Pd6Ca2GeB (R-3m, #166) was studied in r2SCAN, where its atomic volume equals 18 Å³/atom.
Within r2SCAN+rVV10, C24H20BRb (I-42m) is found to have an atomic volume of 11 Å³/atom. As measured, it has a volume of 10.89 Å³/atom (153 K, diffraction).
Within r2SCAN, Ba3Pd6Al2 (Im-3m) is found to have an atomic volume of 23 Å³/atom.
Within r2SCAN, Cu2RuHf3 (P4/mmm, #123) is found to have an atomic volume of 17 Å³/atom.
Within r2SCAN, Ga4Zr3 (Cmcm, #63) is found to have an atomic volume of 18 Å³/atom.
IrCoCuS4 (Imma, #74) was studied in r2SCAN, where its atomic volume equals 16 Å³/atom.
YPdPt2Ge2 (P-3m1) was studied in r2SCAN, where its atomic volume equals 18 Å³/atom.
Within r2SCAN, fluorite-type LaH2 is found to have an atomic volume of 15 Å³/atom. Experimentally, it has a volume of 15.09 Å³/atom (diffraction).
Within r2SCAN, Ca2AuGe3 (Fmmm) is found to have an atomic volume of 23 Å³/atom.
Cu2ZrSe2S (C2/m) was studied in r2SCAN, where its atomic volume equals 20 Å³/atom.
Within r2SCAN, MgCa5 (P4/mmm, #123) is found to have an atomic volume of 39 Å³/atom.
Within r2SCAN+rVV10, PuAu2Br6 (C2/c, #15) is found to have an atomic volume of 31 Å³/atom.
CuRh2Ba (R-3m, #166) was studied in r2SCAN, where its atomic volume equals 23 Å³/atom.
Within r2SCAN, SnIrNp (Amm2, #38) is found to have an atomic volume of 22 Å³/atom.
GaV4C2As (P-6m2, #187) was studied in r2SCAN, where its atomic volume equals 12 Å³/atom.
Within r2SCAN, CuPt3Ta (C2/c, #15) is found to have an atomic volume of 15 Å³/atom.
Within r2SCAN+U+rVV10, CoHF3 (P21/c, #14) is found to have an atomic volume of 10 Å³/atom.
ordered BaMg0.5Zn2.5 (P1, #1) was studied in r2SCAN, where its atomic volume equals 25 Å³/atom.
MnTl2Br5 (Cm, #8) was studied in r2SCAN+U+rVV10, where its atomic volume equals 33 Å³/atom.
Within r2SCAN, NbLaRa2O6 (C2/m, #12) is found to have an atomic volume of 17 Å³/atom.
Within r2SCAN, Ga4NiCo2 (I4/mmm, #139) is found to have an atomic volume of 13 Å³/atom.
Within r2SCAN+U, TcMn2Sr3O9 (P-3m1, #164) is found to have an atomic volume of 12 Å³/atom.
Within r2SCAN, NbV4W3 (Pmmm) is found to have an atomic volume of 15 Å³/atom.
CrMoNb2 (P4/mmm, #123) was studied in r2SCAN, where its atomic volume equals 16 Å³/atom.
Ag3Br2Cl2 (P-1) was studied in r2SCAN+rVV10, where its atomic volume equals 24 Å³/atom.
Within r2SCAN+U, K2PuI4Br2 (C2/m) is found to have an atomic volume of 42 Å³/atom.
Within r2SCAN, InPd6Fe (P4/mmm, #123) is found to have an atomic volume of 15 Å³/atom.
Within r2SCAN+rVV10, InBiRb2Te4 (I-42m, #121) is found to have an atomic volume of 37 Å³/atom.
BiY6As2Se3 (C2/m, #12) was studied in r2SCAN+rVV10, where its atomic volume equals 25 Å³/atom.
ZnCeAsN (R-3m, #166) was studied in r2SCAN, where its atomic volume equals 18 Å³/atom.
Ba2CuO2F2 (I4/mmm) was studied in r2SCAN+U, where its atomic volume equals 17 Å³/atom.
Within r2SCAN, Co4Lu5Si14 (P21/c, #14) is found to have an atomic volume of 15 Å³/atom.